Q: What does DFT-r2SCAN give for a neutral Y vacancy (site 2 of 3) in Y5Ir2Pb (Fmmm) (32-atom cell, from the pure elements)?
A: The formation energy is 2.4 eV.

Q: What does DFT-PBEsol give for copper replacing gold (Cu<sub>Au</sub>) in Y<sub>3</sub>Ru<sub>2</sub>Au (#123) (on 1 of 4 sublattice sites)?
A: The substitution energy is 1.3 eV.

Q: What does DFT-HSE06 give for RbNa<sub>2</sub>Bi (#225)?
A: The calculated band gap is 0.4 eV.

Q: What does DFT-PBEsol give for LiCd<sub>2</sub>GaSe<sub>4</sub> (#121)?
A: The hole mass (harmonic mean over directions) is 0.320 m_e, the shear modulus (Hill average) is 15.95 GPa, the Young's modulus (Hill average) is 42.75 GPa, the elastic constant C11 is 58.08 GPa, the elastic constant C12 is 35.93 GPa and the elastic constant C13 is 39.11 GPa.

Task: estimate the r2SCAN+D3(BJ)+SOC result for a freestanding sheet of PtSe<sub>4</sub> (#14) (2-layer).
Answer: density of states within about 0.2 eV of the Fermi level 0.287 states/eV per atom

Q: What does HSE06+D3(BJ) give for Mo<sub>3</sub>Re<sub>2</sub>S<sub>7</sub>Te<sub>3</sub> (#8)?
A: The calculated band gap is 0.5 eV.

In the lab, ZnSe (F-43m) shows a volume of 22.76 Å³/atom (diffraction).
Task: estimate the DFT-PBEsol result for zinc selenide (#225).
Answer: volume 18 Å³/atom

Task: estimate the PET-OMat-S (machine-learned potential) result for a neutral vacant silicon site (Va<sub>Si</sub>) in SrAuSi (#194) (relative to the pure elements, supercell of 24 atoms).
Answer: formation energy 0.9 eV

Task: estimate the WC result for the (110) face of TiAuAl (#107) (film thickness 8.3 Å).
Answer: density of states within about 0.2 eV of the Fermi level 0.938 states/eV per atom

Q: What does rMS-RPBEl give for Cu4Ge (P4/nbm) (remark: doubtful: it includes the strain energy of another functional's geometry)?
A: The formation energy is 0.1 eV/atom.

Task: estimate the DFT-r2SCAN result for Co<sub>8</sub>Au (#139).
Answer: density of states within about 0.2 eV of the Fermi level 0.684 states/eV per atom, spin polarisation near the Fermi level -64.38 %, shear modulus (Hill average) 89.95 GPa, Young's modulus (Hill average) 235.0 GPa, elastic constant C11 339.8 GPa and elastic constant C12 87.46 GPa

Task: estimate the DFT-PBEsol result for the (110) face of HfNbMn<sub>2</sub> (#225) (film thickness 6.5 Å).
Answer: work function 4.5 eV